At the PBE+U level, EuPt2C2 in No. 70 shows a largest spin moment on one atom of 6.690 μB.
At the DFT-LDA level, TaVC2 in No. 186 (remark: doubtful: the cell is unstable against strain in DFT) shows an elastic constant C11 of 303.5 GPa, an elastic constant C12 of 331.3 GPa, an elastic constant C13 of 132.1 GPa, an elastic constant C33 of 389.2 GPa and an elastic constant C44 of 99.83 GPa.
At the HSE06@PBE level, phenacite-type Ge3N4 (+1% biaxial strain in the (0001) plane) shows a theoretical band gap of 2.89 eV.
According to DFT (PBE), baddeleyite-type HfO2 has an energy relative to the fluorite structure of -79.75 meV/atom.
According to DFT (PBEsol), CSi3O8 in No. 12 has a volume of 7.6 Å³/atom.
According to DFT (PBEsol), 4H-Ge in No. 194 (-3% biaxial strain in the (0001) plane) has a volume of 22.1 Å³/atom. In the lab, unstrained Ge (Fd-3m) shows a volume of 22.63 Å³/atom (diffraction).
According to DFT (PBEsol), KCeIrO4 in No. 107 has a volume of 13.3 Å³/atom.
At the r2SCAN+rVV10 level, GaB4N3As2 in No. 8 (remark: doubtful: it includes the strain energy of another functional's geometry) shows an energy of formation of -0.28 eV/atom.